{"compound": "Ba2BiInSe5", "space_group": "No. 36", "system": "Bi-on-Ba antisite (Bi_Ba), Wyck. 4a, frac. coords. 0 0.11 0, most defect-favoring growth limit", "method": "r²SCAN+rVV10 with HSE06 band edges", "remark": "further charges may be stable", "formation energy (EF = Eg/2) [eV]": 0.17}
{"compound": "Sc5SiS4", "space_group": "I4/m", "system": "(100) surface, ending in half a plane of ScS over ScS, ScS and ScSi and, on the other side, ending in half a plane of ScS over ScS and ScSi", "method": "r2SCAN", "average surface formation energy [J m-2]": 0.99, "directionally averaged mean tensile surface stress f [N/m]": 1.2}
{"compound": "NaHoSe2", "space_group": "R-3m", "system": "(10-11) surface, ending in half a plane of Na over Se, from the bulk band edges", "method": "r²SCAN+rVV10", "remark": "4f levels left out", "EA [eV]": 3.00}
{"compound": "SrCuAs(10-12) surface", "space_group": "No. 194", "system": "CuAs-terminated, with 2 Sr beneath", "method": "r2SCAN", "isotropic surface stress f (tensile positive) [N/m]": 0.1}
{"compound": "MoSeS", "space_group": "No. 194", "system": "chemically disordered alloy", "method": "HSE06", "calculated band gap [eV]": 1.45, "measured": "MoSeS (P3m1): optical gap 1.78 eV (film, 1 layer, 0 K, photoluminescence of the neutral exciton)"}
{"compound": "AgInSeS", "space_group": "No. 9", "system": "N-for-S substitution (N_S)", "method": "r²SCAN+rVV10 with HSE06 band edges", "ε(1-/0) − Ev [eV]": 0.54, "Ec − ε(1-/0) [eV]": 0.69}
{"compound": "GdFeO3-type BiRhO3(011) surface", "system": "terminated by half a layer of Rh, with O and Bi beneath, from the bulk band edges", "method": "HSE06", "EA [eV]": 3.19}
{"compound": "Sc5Ge2Te2(001) surface", "space_group": "No. 64", "system": "terminated by 2 Sc, with Ge beneath", "method": "r2SCAN", "work function Φ [eV]": 2.95}
{"compound": "WMoF6", "space_group": "R-3", "system": "(01-12) surface, ending in half a plane of F over 2 F and WMo, from the bulk band edges", "method": "r²SCAN+U", "ionization energy [eV]": 6.31}
{"compound": "Mg2Si2AsP3", "space_group": "No. 5", "system": "C-for-P substitution (C_P), Wyckoff 2b, (x, y, z) = (0, 0.72, 0.5)", "method": "r²SCAN with HSE06 band edges", "ε(1-/0) − Ev [eV]": 0.09, "Ec − ε(1-/0) [eV]": 1.84}
{"compound": "Sc2S3", "space_group": "C2/m", "system": "S vacancy, site 4i at 0.26 0 0.76, in the growth that favours it most", "method": "r²SCAN with HSE06 band edges", "remark": "further charges may be stable", "formation energy (EF = Eg/2) [eV]": 0.72}
{"compound": "PtGeSe", "space_group": "No. 29", "system": "Pt vacancy (V_Pt)", "method": "r²SCAN with HSE06 band edges", "remark": "further charges may be stable", "ε(0/2+) − Ev [eV]": 0.39, "Ec − ε(0/2+) [eV]": 0.46}
{"compound": "TiAg3Zn12", "space_group": "No. 123", "system": "neutral Ag vacancy (V_Ag), 1b site (0, 0, 0.5), under Ag-rich conditions", "method": "r2SCAN", "ΔEf [eV]": 0.11}
{"compound": "PdSn0.75Si0.25", "space_group": "No. 62", "system": "chemically disordered alloy", "method": "r2SCAN", "volume per atom [Å^3/atom]": 18.4}
{"compound": "YMgAu4(11-2) surface", "space_group": "No. 12", "system": "YMgAu4-terminated, with YMgAu4 beneath", "method": "r2SCAN", "isotropic surface stress f (tensile positive) [N/m]": 1.5}
{"compound": "Cu2InAlTe4", "space_group": "No. 121", "system": "In vacancy (V_In)", "method": "r²SCAN+rVV10 with HSE06 band edges", "remark": "further charges may be stable", "ε(1-/0) − Ev [eV]": 0.06, "Ec − ε(1-/0) [eV]": 1.14, "ε(2-/1-) − Ev [eV]": 0.37, "Ec − ε(2-/1-) [eV]": 0.82, "ε(3-/2-) − Ev [eV]": 0.69, "Ec − ε(3-/2-) [eV]": 0.50}
{"compound": "Ba2V0.75Fe0.25O4", "space_group": "No. 14", "system": "chemically disordered alloy", "method": "r²SCAN+U", "formation energy [eV per atom]": -2.89}
{"compound": "monoclinic ZrO2", "space_group": "P21/c", "system": "Cl on O's site next to Si on Zr's site", "method": "PBE0", "remark": "Cl_O–Si_Zr(+5) can rearrange into a lower defect; Cl_O–Si_Zr(+5) may not be converged; the host may rearrange around Cl_O–Si_Zr(+3); the host may rearrange around Cl_O–Si_Zr(+5)", "ε(3+/5+) − Ev [eV]": 0.62}
{"compound": "ZnAl2GeN4", "space_group": "No. 121", "system": "Ga-for-Ge substitution (Ga_Ge), atomic chemical potentials pinned by the products of host decomposition", "method": "r²SCAN with HSE06 band edges", "remark": "further charges may be stable", "formation energy in the +1 charge state with the Fermi level at the valence band maximum [eV]": 2.55, "formation energy in the 0 charge state with the Fermi level at the valence band maximum [eV]": 2.36, "formation energy in the -1 charge state with the Fermi level at the valence band maximum [eV]": 3.25}
{"compound": "Sc3SbO7(001) surface", "space_group": "No. 20", "system": "terminated by 2 O, with ScSb beneath and, on the other side, Sc2O3-terminated, with 2 O beneath", "method": "r2SCAN", "average surface formation energy [J m-2]": 1.23, "depth of empty surface states below the conduction band minimum [eV]": 1.07, "directionally averaged mean tensile surface stress f [N/m]": 1.2}
{"compound": "gugiaite (Ca2BeSi2O7)", "system": "(100) facet, CaO-terminated, with SiO beneath, from the bulk band edges", "method": "r2SCAN", "ionization energy [eV]": 4.85}
{"compound": "CaNi2.5Zn2.5", "space_group": "No. 191", "system": "chemically disordered alloy", "method": "r2SCAN", "formation energy [eV per atom]": -0.24}
{"compound": "ferroelectric LiNbO3", "space_group": "No. 161", "system": "Nb vacancy (V_Nb)", "method": "r²SCAN with HSE06 band edges", "remark": "further charges may be stable", "number of unpaired electrons (q = +3)": 2, "number of unpaired electrons (q = +2)": 1, "number of unpaired electrons (q = 0)": 1, "number of unpaired electrons (q = -5)": 0.00}
{"compound": "Ba2AuAl", "space_group": "No. 160", "method": "r²SCAN+rVV10", "calculated energy gap including spin-orbit interaction [eV]": 0.00}